Computed values

With MACE-MPA-0 (machine-learned potential), we obtain for Sn$_{2}$Ge$_{3}$S$_{5}$ in C2/m a V/N of 22 Å³/atom.
Calculations on CuInO2 in P3m1 (at 4 GPa) with MACE-MPA-0 (machine-learned potential) yield a V/N of 14 Å³/atom. Experimentally, CuInO2 (R-3m) at ambient pressure has a volume of 13.60 Å³/atom (diffraction).
With optB88-vdW, we obtain for ZrSiC$_{2}$ in P6$_{3}$mc ((0001) biaxial strain, ε = -3%) a V/N of 13 Å³/atom.
Calculations on InGaSe$_{2}$ in P3m1 with LDA yield a V/N of 26 Å³/atom.
Calculations on rock salt scandium nitride in Fm$\bar{3}$m with revTPSS yield a V/N of 12 Å³/atom. Measurements on ScN (Fm-3m) find a volume of 11.39 Å³/atom (diffraction).
Calculations on Sn$_{2}$Ge$_{5}$Te$_{7}$ in C2/m with LDA yield a V/N of 27 Å³/atom.
With MACE-MPA-0 (machine-learned potential), we obtain for Cs$_{2}$AgTaS$_{4}$ in Fddd (+1% axial strain in the [001] direction) a V/N of 35 Å³/atom. In experiments on unstrained Cs2AgTaS4 (Fddd), the volume is 32.40 Å³/atom (diffraction).
With PBEsol, we obtain for Zn$_{4}$Se$_{3}$O in Cm a V/N of 19 Å³/atom.
With MACE-MPA-0 (machine-learned potential), we obtain for ZrHfN$_{2}$ in P4/mmm a V/N of 12 Å³/atom.
Calculations on silver tantalate in Pm$\bar{3}$m with SevenNet-l3i5 (machine-learned potential) yield a V/N of 13 Å³/atom. Experimentally, AgTaO3 (R3c) has a volume of 12.10 Å³/atom (diffraction).
Calculations on SnGe in Imm2 with PBE yield a V/N of 30 Å³/atom.
Calculations on GeO2 in Pa-3 with PBEsol yield a V/N of 9 Å³/atom. Experimentally, GeO2 (P42/mnm) has a volume of 9.20 Å³/atom (diffraction).
With MACE-MPA-0+D3(BJ) (machine-learned potential), we obtain for Ag$_{2}$HgSiTe$_{4}$ in I$\bar{4}$2m a V/N of 31 Å³/atom.
With PET-OMat-S (machine-learned potential), we obtain for FePtPdNi in Pmmm ((100) biaxial strain, ε = -1.2%) a V/N of 13 Å³/atom.
With GFN1-xTB (tight binding), we obtain for Ga$_{3}$AlN$_{4}$ in P3m1 ((10$\bar{1}$0) biaxial strain, ε = +2.4%) a V/N of 13 Å³/atom.
Calculations on In2GaAlN4 in Cm with PBE yield a V/N of 14 Å³/atom.
With CHGNet 0.3.0 (machine-learned potential), we obtain for SiGe$_{7}$ in Pmm2 ((100) biaxial strain, ε = +1%) a V/N of 24 Å³/atom.
Calculations on barium monosilicide in Cmcm (external pressure of 1 GPa) with SevenNet-l3i5 (machine-learned potential) yield a V/N of 31 Å³/atom. Measurements on BaSi (Cmcm) at ambient pressure find a volume of 30.97 Å³/atom (diffraction).
Calculations on Cd3Hg2Zn2Te7 in R3m (+0.75% biaxial strain in the (0001) plane) with PBE yield a V/N of 35 Å³/atom.
Calculations on CoPd3Si4 in Pm (at 8 GPa) with PET-OMat-S (machine-learned potential) yield a V/N of 14 Å³/atom.
Calculations on orthorhombic La$_{2}$TiO$_{5}$ (-3% axial strain in the [100] direction) with PET-OMat-S (machine-learned potential) yield a V/N of 16 Å³/atom. Experiment gives unstrained La2TiO5 (Pnma) a volume of 15.46 Å³/atom (293 K, diffraction).
Calculations on MgMnO$_{2}$ in C2/m with MACE-MPA-0 (machine-learned potential) yield a V/N of 11 Å³/atom.
Calculations on La$_{2}$MnSiO$_{6}$ in P4/mmm with MACE-MPA-0 (machine-learned potential) yield a V/N of 12 Å³/atom.
Calculations on PZT 50/50 in P4/mmm (external pressure of 7.5 GPa) with MACE-MPA-0 (machine-learned potential) yield a V/N of 13 Å³/atom.